Simulation summary

DFT (PBEsol) predicts that Ga4Al2P5As [#25] (pressurized to 1 GPa) has an average volume per atom of 20.4 A^3/atom.
MACE-MPA-0 (machine-learned potential) gives IrCu2Ni [P3m1] a shear modulus (VRH average) of 72.33 GPa, a VRH Young's modulus of 193.1 GPa, a C11 of 329.0 GPa, a C12 of 180.4 GPa, a C13 of 113.4 GPa and a C33 of 293.9 GPa.
DFT (PBEsol) predicts that CsCl-type MgSc (initial structure: CsCl type) has an average volume per atom of 22.6 A^3/atom.
DFT (PBEsol) gives niccolite (nickel monoarsenide) (initial symmetry P63/mmc) a DOS near EF (about ±0.2 eV) of 0.602 states/eV per atom.
r2SCAN+D4 gives bismuth trisulfide (Bi2S3) [#166] a calculated Eg^dir of 1.048 eV. When Bi2S3 (Pnma) is measured, the smallest direct gap is 1.7 eV (electrodeposited film).
DFT (PBEsol) gives HfSi2N4 [#160] an electron effective mass of 0.45 mₑ.
hybrid DFT (HSE06) predicts that La2NiZnO6 [#148] has a calculated Eg^dir of 2.618 eV.
GFN1-xTB (tight binding) gives palladium (Pd) [#63] an energy relative to fcc of 82.85 meV/atom.
DFT (PBE) predicts that MgNiC [#180] has a calculated E_CBM − E_VBM over the mesh k-points only (may exceed the true Eg, taken as 0 if below 0.1 eV) of 0.00 eV.
hybrid DFT (HSE06) gives ScPb2SbO6 [P4/mmm] (+1.2% biaxial strain in the (100) plane) a calculated Eg^dir of 3.344 eV.
PET-OMAD-S (machine-learned potential) gives SnCdSSe [R3m] an E_form of -0.47 eV/atom.
DFT (PBE) gives B2NP [#160] (under biaxial strain of +3% in the (0001) plane, other dimensions fixed) (remark: without LO-TO splitting) a highest-frequency Γ mode without LO–TO splitting of 938 cm-1.
SevenNet-0 (machine-learned potential) gives RuPdNiSi6 [I4mm] (remark: without LO-TO splitting) a highest-frequency Γ mode without LO–TO splitting of 330 cm-1.
mBJ predicts that zirconium orthogermanate (ZrGeO4) [#65] (uniaxial strain ∥ [100]: +3%) has a calculated Eg^dir of 2.797 eV.
DFT (PBEsol) predicts that rubidium hexafluoronickelate(IV) (Rb2NiF6) [#225] (+2% equibiaxial strain in (001)) (remark: doubtful) has an electron effective mass of 3.44 mₑ.
MACE-MPA-0 (machine-learned potential) predicts that rutile tin(IV) oxide [#136] (+2% equibiaxial strain in (001)) has a lowest zone-centre optic mode frequency (negative when imaginary) of 127.6 cm-1.
LDA+U gives chromium(III) tantalate (CrTaO4) [#109] (+3% equibiaxial strain in (001)) a net magnetic moment μ of 0.50 Bohr magnetons per atom.
HSE06@PBE gives AlBNAs [#160] a calculated Eg^dir of 1.397 eV.
GW (G0W0@PBE) predicts that indium monophosphide (InP) (+2% [111] uniaxial strain, lateral dimensions fixed) has a calculated Eg^dir of 1.102 eV. Experiment gives unstrained InP (zincblende, F-43m) a band gap of 1.34 eV (300 K).
MEAM (force field) predicts that MnFeCo2 [#44] (+2.4% equibiaxial strain in (001)) has a strain energy of 13.05 meV/atom and an average in-plane normal stress (+ tensile, − compressive) of 7.191 GPa.
DFT (PBE) predicts that ZrTaSi2 [#47] has a mass density of 8.043 g/cc, an average nearest-neighbor distance ⟨dNN⟩ of 2.669 Å, a unit-cell parameter a of 3.735 Å, a lattice constant b of 3.812 Å, a lattice constant c of 4.761 Å and an avg. NN distance at the Ta site (12 neighbors) of 2.915 Å.
DFT (PBE) gives NaCuCl2 [#123] a mass density of 3.348 g/cc, an average nearest-neighbor distance ⟨dNN⟩ of 2.681 Å, a unit-cell parameter a of 3.817 Å, a lattice constant c of 5.361 Å and an avg. NN distance at the Na site (6 neighbors) of 2.693 Å.
DFT (PBE) gives TaNb4CN4 [#38] (pressurized to 4 GPa) a DOS near EF (about ±0.2 eV) of 0.328 states/eV per atom.
DFT (PBEsol) predicts that an atomically thin sheet of SnBi2Te4 (constrained to the GeBi2Te4 lattice) has a VBM depth below vacuum of 4.85 eV.
PET-OMat-S (machine-learned potential) predicts that Si4Sb3Br3 [#11] (remark: doubtful: it includes the strain energy of another functional's geometry) has an E_form of 0.01 eV/atom.
DFT (r2SCAN) gives MoPt2Si3 [Pmc21] (+1% uniaxial strain along [100]) a longest Si bond length in the first coordination shell of 2.738 Å and a mean ε_trans of -0.301 %.
B3LYP gives AlSc2N3 [#164] a calculated Eg^dir of 3.507 eV.
PW91 predicts that hcp elemental magnesium (-1% equibiaxial strain in (0001)) has an average volume per atom of 22.6 A^3/atom. Measurements on unstrained Mg (P63/mmc) find a volume of 23.79 Å³/atom (diffraction).
DFT (PBE) predicts that trigonal elemental selenium [#152] has a mass density of 4.429 g/cc, an average nearest-neighbor distance ⟨dNN⟩ of 2.404 Å, a lattice constant c of 5.049 Å and an avg. NN distance at the Se site (2 neighbors) of 2.404 Å. In the lab, it shows a density of 4.79 g/cm³ (metallic, 298 K) and a = 4.36, c = 4.96 Å (γ).
DFT (PBEsol) gives Au2Nb3S6Te [#189] an E_form of -0.88 eV/atom.
DFT-LDA predicts that AgAl2Au [#65] has a mass density of 9.075 g/cc, an average nearest-neighbor distance ⟨dNN⟩ of 2.625 Å, a unit-cell parameter a of 2.852 Å, a lattice constant b of 5.209 Å, a lattice constant c of 8.837 Å and an avg. NN distance at the Al site (10 neighbors) of 2.810 Å.
SevenNet-l3i5 (machine-learned potential) gives HfTa3Se5O3 [#25] an average volume per atom of 20.2 A^3/atom.